First-principles data

* RbI (Pm-3m), using the KI cell parameters: PBEsol (remark: without LO-TO splitting) highest Γ-point phonon frequency 80 cm⁻¹ [measured: RbI (Fm-3m): highest zone-centre phonon 76 cm⁻¹ (film, far-infrared transmission)]
* ErGdSn (P63/mmc): PBE+U lattice parameter along the a axis 5.390 Å, cell parameter along the c axis 6.596 Å
* HfVS4, sheet: PBEsol lattice parameter along the a axis 3.395 Å, cell parameter along the b axis 5.894 Å, mean nearest-neighbour (NN) spacing 2.401 Å, height difference Δz between the highest and lowest atoms 2.962 Å
* Sn3Si5Ge8 (Cm), Cm ordered phase, 50% dissimilar pairs: PET-OMat-S (machine-learned potential) Debye temperature from elastic wave velocities 334.4 K
* LiNi2Sn (Fm-3m), +2% biaxial strain in the (110) plane: PBE D_calc 7.268 g/cm3, mean nearest-neighbour (NN) spacing 2.583 Å, minimum distance from Ni to its nearest neighbors 2.575 Å, distance from nickel to the furthest atom in its first coordination sphere 2.671 Å, εzz (z normal to the (110) plane) -1.631 %
* VCrSe2 (C2/m): PBEsol density of states N(E) averaged over approximately EF ± 0.4 eV 0.666 states/eV per atom, highest spin magnetic moment among all atomic sites 3.184 μ_B
* VCoSi (F-43m): PBE hole effective mass (harmonic mean over directions) 0.697 m_0
* rock-salt RbCl (Fm-3m), on the lattice of KCl: GW (G0W0 from LDA) calculated band gap 8.04 eV [measured: unstrained RbCl (Fm-3m): band gap 8.3 eV]
* In7GaGeSe7 (P3m1): vdW-DF-C09 calculated band gap 0.00 eV
* orthorhombic tridymite (SiO2) (C2221), +2.4% biaxial strain in the (001) plane: HSE06@PBE calculated smallest valence-to-conduction band gap at the same k-point 7.242 eV [measured: unstrained SiO2 (P42/mnm): optical gap 8.75 eV (single crystal, 290 K, optical absorption threshold)]
* Ga3Al5N8 (P3m1), P3m1 order with 38% unlike pairs: PBE (remark: doubtful: it includes the strain energy of another functional's geometry) heat of formation -1.17 eV atom⁻¹
* aluminate sodalite Cd4Al6O12S: AM05 average volume per atom 15.3 Å³/atom
* CuGaSSe (Cc), +2.4% biaxial strain in the (100) plane: AM05+U conduction-band effective mass 0.12 m_0
* Sn2Ge2SSe3 (Pm): r2SCAN (remark: doubtful: it includes the strain energy of another functional's geometry) heat of formation -0.31 eV atom⁻¹
* cubic CaTiO3: r2SCAN hole effective mass (harmonic mean over directions) 1.148 m_0
* AgCu2Sn (P-6m2), +0.8% biaxial strain parallel to (0001): LDA density of states N(E) averaged over approximately EF ± 0.2 eV 0.416 states/eV per atom, avg. Fermi velocity vF 9.243 10⁵ m/s, strain energy 1.289 meV atom⁻¹, mean biaxial stress (tension positive) 1.263 GPa